Computed values

Within DFT-HSE06, magnesium aluminium oxide spinel (-1% isotropic strain within the (110) plane) is found to have a computed smallest direct gap of 7.287 eV, a hole mass (harmonic mean over directions) of 1.976 m_e, an energy relative to the unstrained cell of 2.673 meV/atom and a mean in-plane stress, positive in tension of -4.293 GPa.

ZrW$_2$O$_8$ (zirconium tungstate) (space group P-3m1) was studied in r2SCAN+D3(BJ) (remark: doubtful: it relaxed to a cell whose proportions differ from the given one's by over 8%), where its computed smallest direct gap equals 4.000 eV. Experimentally, ZrW2O8 (P213) has a band gap of 4.0 eV.

W2MoSe6 (space group P-6m2) (at 2 GPa) was studied in mTASK, where its computed smallest direct gap equals 1.464 eV.

Within MS0, C$_{10}$H$_7$Sb$_3$ (space group P-1) is found to have a computed smallest direct gap of 1.102 eV.

ordered ZnS$_{0.5}$Se$_{0.5}$ (space group P-4m2) was studied in PBE0@PBE, where its computed smallest direct gap equals 3.490 eV.

Within sX-LDA, ZnHg$_2$PbTe$_4$ (space group I-4) is found to have a computed smallest direct gap of 1.468 eV.

Within DFT-HSE06, HfZrTiSiS8 (space group I-4) is found to have a computed smallest direct gap of 1.292 eV.

Within M11, Cs2AuBi (space group Cmcm) (-1.5% biaxial strain in the (100) plane) is found to have a computed smallest direct gap of 5.153 eV.

KNCO (space group R3m) was studied in GW (G₀W₀@r2SCAN), where its computed smallest direct gap equals 8.054 eV.

Within SG4, ZnS (zinc monosulfide) (space group P6$_3$mc) is found to have a computed smallest direct gap of 1.990 eV. Measurements on ZnS (zincblende, F-43m) find a band gap of 3.66 eV (300 K).

Within DFT-HSE06, SnZrPb$_2$O$_6$ (space group P4/mmm) is found to have a computed smallest direct gap of 3.586 eV and a median energy of the optical transitions of 7.644 eV.

SnSi5N8 (space group Pm) (+6.75% shear strain between [010] and [001]) was studied in evGW@r2SCAN, where its computed smallest direct gap equals 5.612 eV and its median energy of the optical transitions equals 11.96 eV.

Rb$_2$AsSnH (space group P2$_1$/m) was studied in DFT-PBEsol, where its computed smallest direct gap equals 0.425 eV.

Al$_3$BP$_4$ (space group Amm2) was studied in DFT-HSE06, where its computed smallest direct gap equals 1.783 eV.

Within TPSS, Ba3CaHf2Se8 (space group P-3m1) is found to have a computed smallest direct gap of 1.900 eV.

ordered Hf$_{0.2}$Ti$_{0.8}$S$_2$ (space group P-3m1) was studied in HSE12, where its computed smallest direct gap equals 1.504 eV.

Within GW (G₀W₀@HSE06), Pb$_4$CdS$_5$ (space group I4/mmm) (ε_[100] = -1%, uniaxial) is found to have a computed smallest direct gap of 1.392 eV.

post-aragonite calcium carbonate was studied in RS-DDH, where its computed smallest direct gap equals 7.804 eV.

Within DFT-HSE06, Pb$_2$ScTaO$_6$ (lead scandium tantalum oxide) (space group Pmm2) is found to have a computed smallest direct gap of 3.839 eV.

Within DFT-r2SCAN, LaAsO4 (space group I41/amd) (on the lattice of LaVO4) is found to have a computed smallest direct gap of 4.735 eV.

ordered In$_{0.75}$Al$_{0.25}$P$_{0.75}$As$_{0.25}$ (space group P3m1) was studied in DFT-HSE06, where its computed smallest direct gap equals 1.408 eV and its hole mass (harmonic mean over directions) equals 0.230 m_e.

C$_6$N$_4$ (ethenetetracarbonitrile) (space group P2$_1$/c) was studied in MVS, where its computed smallest direct gap equals 2.393 eV.

Na$_2$FeC$_5$N$_6$H$_4$O$_3$ (space group Pnnm) (-2% isotropic strain within the (001) plane) was studied in DFT-r2SCAN, where its computed smallest direct gap equals 2.630 eV. Experimentally, unstrained Na2FeC5N6H4O3 (Pnnm) has an optical gap of 2.45 eV (single crystal, along a, 100 K, polarized absorption).

Within GW (G₀W₀@PBEsol), Bi$_7$PS$_{12}$ (space group Pm) is found to have a computed smallest direct gap of 1.227 eV.